First-principles data

Compound	Space group	Case	lab value	Theory	V/N [A^3/atom]
WS	I4$_1$md, No. 109	-	-	DFT (PBEsol)	14.2
SrMgAu$_2$Si$_2$	P$\bar{3}$m1, No. 164	-	-	HSEsol+SOC	19.6
Hf$_3$NbC$_2$N$_2$	P$\bar{6}$m2, No. 187	-	-	vdW-DF-cx	11.7
orthorhombic RuB$_2$	-	biaxially strained by +0.5% in the (010) plane	unstrained RuB2 (Pmmn): volume 8.97 Å³/atom (diffraction)	CHGNet 0.3.0 (machine-learned potential)	9.2
BaWS4	I41/amd	-	-	DFT (PBEsol)	31.1
InBiOTe	Cmme	at 1.5 GPa	-	DFT (r2SCAN)	23.9
ordered Si$_{0.5}$Sn$_{0.5}$	P3m1, No. 156	-	-	DFT (PBEsol)	26.8
Sr$_2$Li$_2$HfSe$_5$	C2/m, No. 12	biaxially strained by -1% in the (001) plane	-	DFT (r2SCAN)	24.2
NiSe$_2$	P$\bar{3}$m1, No. 164	-	NiSe2 (Pa-3): volume 17.67 Å³/atom (diffraction)	DFT-LDA	16.8
Zn2Hg4STe5	P3m1	-	-	r2SCAN+rVV10+SOC	30.6
TiTaPtAl$_5$	Pmm2, No. 25	-	-	r2SCAN+rVV10	15.5
Lu$_2$O$_2$Te	P$\bar{3}$m1, No. 164	biaxially strained by +0.5% in the (10$\bar{1}$0) plane	-	r2SCAN+D4	17.8
K$_2$SrCd$_2$S$_4$	C2/m, No. 12	-	-	DFT (PBEsol)	26.7
Pb2Sn2Se2STe	Cm	-	-	MACE-MPA-0 (machine-learned potential)	29.7
HfRuIBr$_5$	Cm, No. 8	-	-	r2SCAN+D3(BJ)	30.3
AlB$_4$N$_3$P$_2$	R3m, No. 160	biaxially strained by -1% in the (0001) plane	-	GFN1-xTB (tight binding)	9.3
Co$_2$Si	Fm$\bar{3}$m, No. 225	biaxially strained by -1% in the (001) plane	unstrained Co2Si (Pnma): volume 10.89 Å³/atom (diffraction)	OFR2	11.7
Sc$_3$Sn	P6$_3$/mmc, No. 194	-	-	r2SCAN+SOC	22.8
YMg$_5$	P6/mmm, No. 191	-	-	hybrid DFT (HSE06)	25.1
MnRhBi	F-43m	-	-	DFT (r2SCAN)	20.4
SrCaRh$_4$Sn$_4$	Cmmm, No. 65	+1.5% strain applied along the [001] axis	-	HSE12s	22.1
ordered InP$_{0.8}$Sb$_{0.2}$	I$\bar{4}$m2, No. 119	biaxially strained by -1% in the (001) plane	-	DFT (PBEsol)	26.8
Bi3AlIn2	No. 8	-	-	DFT (r2SCAN)	28.8
NaCuSe	P63/mmc	-	NaCuSe (P4/nmm): volume 19.11 Å³/atom (diffraction)	hybrid DFT (HSE06)	20.4
ScNi2In	Fm-3m	-	-	hybrid DFT (HSE06)	15.2
MgRh$_5$	P$\bar{6}$2m, No. 189	-	-	AM05	13.8
RbLiNa2SeS	Imm2	-	-	DFT (PBEsol)	26.0
AgAuPbO$_2$	C2/c, No. 15	-	-	DFT (r2SCAN)	17.9
Ti$_6$Mn$_3$TlIn$_2$	Cmmm, No. 65	-	-	HISS+SOC	15.8
ordered Ta$_{0.5}$Nb$_{2.5}$Ru	I4/mmm, No. 139	-	-	DFT (PBEsol)	16.5
Al3N2As	I-4m2	-	-	PET-MAD-S 1.6 (machine-learned potential)	13.7
In$_2$Al$_2$SbAs$_3$	P$\bar{4}$m2, No. 115	+1.5% strain applied along the [001] axis	-	MACE-MPA-0 (machine-learned potential)	27.7